Within DFT-PBEsol, NiS (nickel sulfide) [Fm-3m] (-1% biaxial strain in the (001) plane) is found to have a volume per atom of 12 A^3/atom. In the lab, unstrained NiS (R3m) shows a volume of 13.96 Å³/atom (diffraction).

Within DFT (LDA), ordered MoS₁.₅Se₀.₅ [P3m1] (+0.5% uniaxial strain along [11-20]) is found to have a strain energy of 0.298 meV/atom and a σ_uniaxial (tensile > 0) of 1.077 GPa.

Within DFT (LDA), ordered Sn₀.₅Ge₀.₅Se₂ [C2] (remark: doubtful: it includes the strain energy of another functional's geometry) is found to have a total-energy difference E − E(ordered C2/m) of 0.541 meV/atom.

ordered Ge₀.₅Si₂.₅N₄ [Pm] (-1.5% uniaxial strain along [010]) was studied in DFT-PBE, where its strain energy equals 3.722 meV/atom and its σ_uniaxial (tensile > 0) equals -7.187 GPa.

AuGaSSe [Cm] (+1% biaxial strain in the (001) plane) was studied in r2SCAN+D3(BJ), where its calculated electronic band gap equals 0.0 eV.

Rb4TiPtBr12 [P-3m1] (+1.6% biaxial strain in the (0001) plane) was studied in DFT-HSE06, where its calculated lowest direct bandgap equals 2.515 eV.

Within DFT-r2SCAN, the Ni-Pd compound Ni₃Pd [Fm-3m] is found to have a N(E) within ~0.2 eV of EF of 1.033 states/eV per atom, an average Fermi velocity of 3.590 10⁵ m/s, a spin polarization ratio near the Fermi energy of -72.23 % and a largest single-site spin moment (m_max) of 0.770 Bohr magnetons.

ZrTiNbN₃ (zirconium titanium niobium nitride) [Imm2] was studied in DFT-PBEsol, where its a-axis length equals 3.091 Å, its cell parameter along the b axis equals 4.394 Å, its lattice parameter c equals 9.335 Å, its mass density equals 7.179 g/cm^3, its average nearest-neighbour interatomic distance equals 2.156 Å and its shortest Ti–neighbor distance in the first coordination shell equals 2.110 Å.

Within DFT-PBE, the Ag-Cu-Sn compound Ag₃Cu₃Sn₂ [Pm] (+2% uniaxial strain along [100]) is found to have a first-shell Ag bond distance (max.) of 3.320 Å and an average lateral strain of -0.842 %.

Within DFT-HSE06, GeSb2Se2Te2 [Imm2] is found to have a calculated electronic band gap of 0.0 eV.

Within DFT-PBEsol, the Na-Zn compound NaZn₂ [P6/mmm] (at 8 GPa) is found to have a N(E) within ~0.2 eV of EF of 0.268 states/eV per atom.

ZnSiCl6 [P-3] was studied in PBEsol+D3(BJ) (remark: doubtful), where its hole effective mass (harmonic mean over directions) equals 3.545 m_0.

HfSi₂O₆ [C2] was studied in DFT-PBEsol, where its mass density equals 3.927 g/cm^3, its average nearest-neighbour interatomic distance equals 1.659 Å, its a-axis length equals 9.838 Å, its cell parameter along the b axis equals 4.911 Å, its lattice parameter c equals 5.791 Å and its conventional unit-cell parameter β equals 92.22 degrees.

Within DFT-PBEsol, Sr₂SnMnO₆ (strontium tin manganese oxide) [P-3m1] (remark: not the ground state) is found to have a formation energy of -2.2 eV atom⁻¹.

WTi₃O₈ (tungsten titanium oxide) [Cmmm] was studied in DFT-PBE (remark: doubtful: it includes the strain energy of another functional's geometry), where its formation energy equals -2.7 eV atom⁻¹.

Within SevenNet-l3i5 (machine-learned potential), Mo3SiC4 [P-43m] (remark: without LO-TO splitting) is found to have a highest-frequency Γ mode without LO–TO splitting of 804 1/cm.

Within GFN1-xTB (tight binding), Si3Ge2Sn [P3m1] (+1.2% biaxial strain in the (0001) plane) is found to have a min. optical phonon freq. at Γ (imag. as negative) of 40.34 1/cm.

Within DFT-PBEsol, Ge₅C₃ [P-43m] is found to have a bulk modulus of 137 GPa.

Within r2SCAN+D3(BJ), LaBiAl2O6 [P42/mcm] (-3% biaxial strain in the (001) plane) is found to have a calculated electronic band gap of 3.2 eV.

Within DFT-PBEsol, a sheet of As2O3 is found to have a valence band maximum below the vacuum level of 6.1 eV.

Within MACE-MPA-0 (machine-learned potential), the Mo-Cu compound MoCu [R-3m] is found to have a volume per atom of 14 A^3/atom.

Within DFT-PBEsol, Ga2BiSe4 [P4/nnc] is found to have a volume per atom of 27 A^3/atom.

Within DFT-PBE, SnSi₂O₆ [C222] is found to have a mass density of 3.023 g/cm^3, an average nearest-neighbour interatomic distance of 1.661 Å, an a-axis length of 5.239 Å, a cell parameter along the b axis of 9.612 Å, a lattice parameter c of 5.908 Å and a ⟨d⟩ from the Sn site to its 4 NNs of 1.943 Å.

ordered AlP₀.₆As₀.₄ [I-4m2] (-2.25% biaxial strain in the (110) plane, other dimensions held) was studied in GFN1-xTB (tight binding), where its strain energy equals 10.97 meV/atom and its average of the two in-plane principal stresses (tension taken as positive) equals -3.841 GPa.